Simulation summary

NbSiP (space group P4/nmm) | r²SCAN | lattice constant a 3.428 Å | lattice constant c 7.755 Å | density 5.537 g/cm³ | mean distance to the nearest neighbour 2.553 Å | shortest distance from P to its first shell of neighbours 2.617 Å | longest distance from P to its first shell of neighbours 2.953 Å
TaPtAl (space group No. 216) | r²SCAN | lattice constant a 6.035 Å | density 12.18 g/cm³ | mean distance to the nearest neighbour 2.613 Å | shortest distance from Ta to its first shell of neighbours 2.613 Å | longest distance from Ta to its first shell of neighbours 2.613 Å
Mg3SnO (space group No. 221) | r²SCAN | lattice constant a 4.346 Å | density 4.200 g/cm³ | mean distance to the nearest neighbour 2.353 Å
AlB2-type HfB2 | r²SCAN | lattice constant a 3.137 Å | lattice constant c 3.479 Å | density 11.21 g/cm³ | mean distance to the nearest neighbour 2.044 Å | mean distance from Hf to its 12 nearest neighbours 2.511 Å [expt.: a = 3.142, c = 3.476 Å, density = 11.1 g/cm³]
In3Ga2AlAs6 (space group C222) | r²SCAN | lattice constant a 5.874 Å | lattice constant b 17.62 Å | lattice constant c 5.917 Å | density 5.209 g/cm³ | mean distance to the nearest neighbour 2.516 Å
GaAl2As3 (space group No. 119), (110) plane strained biaxially by +1.2% | r²SCAN | lattice constant a 4.018 Å | lattice constant c 17.20 Å | density 4.170 g/cm³ | mean distance to the nearest neighbour 2.466 Å | shortest distance from Ga to its first shell of neighbours 2.470 Å | longest distance from Ga to its first shell of neighbours 2.470 Å
Zr2GaSb3 (space group No. 115) | r²SCAN | lattice constant a 3.933 Å | lattice constant c 8.769 Å | density 7.559 g/cm³ | mean distance to the nearest neighbour 2.916 Å
VCo3Se4 (space group P-43m) | r²SCAN | lattice constant a 5.297 Å | density 6.074 g/cm³ | mean distance to the nearest neighbour 2.318 Å
MgPt2In (space group No. 139), (001) plane strained biaxially by +1.5% | r²SCAN | lattice constant a 4.246 Å | lattice constant c 7.406 Å | density 13.17 g/cm³ | mean distance to the nearest neighbour 2.817 Å | shortest distance from Mg to its first shell of neighbours 2.817 Å | longest distance from Mg to its first shell of neighbours 3.002 Å
ZrPtGe (space group No. 216) | r²SCAN | lattice constant a 6.170 Å | density 10.15 g/cm³ | mean distance to the nearest neighbour 2.672 Å | shortest distance from Pt to another atom 2.672 Å
CaSe2 (space group No. 15) | HSE06 | lattice constant a 9.455 Å | lattice constant b 4.543 Å | lattice constant c 8.466 Å | density 4.203 g/cm³ | mean distance to the nearest neighbour 2.612 Å | mean distance from Ca to its 8 nearest neighbours 3.070 Å
1T-HfS2 | r²SCAN+D3(BJ) | lattice constant a 3.620 Å | lattice constant c 5.864 Å | density 6.054 g/cm³ | mean distance to the nearest neighbour 2.534 Å | shortest distance from Hf to its first shell of neighbours 2.534 Å | longest distance from Hf to its first shell of neighbours 2.534 Å [expt.: a = 3.625, c = 5.846 Å (CdI2 type), density = 6.03 g/cm³]